Calculated properties

CaAgPb in P-6m2; r2SCAN; enthalpy of formation -0.47 eV/atom
Na<sub>4</sub>NiO<sub>4</sub> in Cmcm; r2SCAN; enthalpy of formation -1.26 eV/atom
Sc<sub>8</sub>Rh<sub>7</sub> in Pm-3m; PBE; enthalpy of formation -0.91 eV/atom
Li4CoTeO6 in C2; r2SCAN+U; enthalpy of formation -1.88 eV/atom
SiH<sub>2</sub>IF in P2<sub>1</sub>/m; r2SCAN+D4; enthalpy of formation -0.94 eV/atom
Tl2AgPTe4 in I-42m; r2SCAN+rVV10; enthalpy of formation -0.12 eV/atom
barium iodide (BaI<sub>2</sub>) in Fm-3m; r2SCANh; enthalpy of formation -2.13 eV/atom [experimental value: BaI2 (Pnma): formation enthalpy = -144.7 kcal/mol (298.15 K)]
CsBiF<sub>4</sub> in R-3m; r2SCAN; enthalpy of formation -2.73 eV/atom
SrYMn2O6 in P21/m; r2SCAN; enthalpy of formation -2.82 eV/atom
BaPbBr4 in I41/amd; r2SCAN+rVV10; enthalpy of formation -1.76 eV/atom
KNi<sub>2</sub>S<sub>2</sub> in I4/mmm; r2SCAN; enthalpy of formation -0.74 eV/atom
LiFeO2 in Fd-3m; r2SCAN+U; enthalpy of formation -1.92 eV/atom [experimental value: LiFeO2 (alloy, Fm-3m): formation enthalpy = -750.7 kJ/mol (solution calorimetry)]
LiNi<sub>2</sub>Al in Fm-3m; PBE; enthalpy of formation -0.39 eV/atom
HgNi<sub>3</sub>SbO<sub>8</sub> in R-3m; r2SCAN+U; enthalpy of formation -1.02 eV/atom
YRu<sub>4</sub>P<sub>12</sub> in Im-3; r2SCAN; enthalpy of formation -0.72 eV/atom
Fe<sub>4</sub>SiP in P-6; r2SCAN; enthalpy of formation -0.26 eV/atom
BaHPO<sub>4</sub>·H<sub>2</sub>O in P1; r2SCAN+rVV10; enthalpy of formation -2.14 eV/atom
Li<sub>3</sub>AsF<sub>6</sub> in C2/m; r2SCAN; enthalpy of formation -2.77 eV/atom
Mn<sub>2</sub>RhZn in I4/mmm; r2SCAN; enthalpy of formation -0.33 eV/atom
La<sub>3</sub>Mn<sub>2</sub>As<sub>2</sub>F<sub>7</sub> in Imm2; r2SCAN+U; enthalpy of formation -3.18 eV/atom
calcium ferrate(IV) (CaFeO<sub>3</sub>) in R3; r2SCAN; enthalpy of formation -2.17 eV/atom
CeOsB2 in Pnma; r2SCAN; enthalpy of formation -0.57 eV/atom
uranyl chloride (UO<sub>2</sub>Cl<sub>2</sub>) in Pnma; r2SCAN+U; enthalpy of formation -2.53 eV/atom [experimental value: formation enthalpy = -1243.9 kJ/mol (298.15 K)]
TcCo<sub>3</sub> in P6<sub>3</sub>/mmc; r2SCAN; enthalpy of formation 0.14 eV/atom
HfCoCuAl<sub>4</sub> in P4/mmm, no spin; r2SCAN; enthalpy of formation -0.42 eV/atom
strontium hexafluorotitanate (SrTiF<sub>6</sub>) in Fm-3m; PBE0; enthalpy of formation -3.85 eV/atom
Cs<sub>4</sub>NiO<sub>5</sub> in P-1; r2SCAN+U; enthalpy of formation -1.19 eV/atom
Li<sub>2</sub>AuP in Cmcm; HSEsol; enthalpy of formation -0.61 eV/atom
La<sub>2</sub>RhTl<sub>8</sub> in P4/mmm; r2SCAN; enthalpy of formation -0.35 eV/atom
Th2Os3Ir3Si4 in P6/mmm, no spin; r2SCAN; enthalpy of formation -0.79 eV/atom
LiOsIF<sub>5</sub> in P4/n; r2SCAN; enthalpy of formation -2.01 eV/atom
ReCoOs in Ama2, no spin; r2SCAN; enthalpy of formation 0.03 eV/atom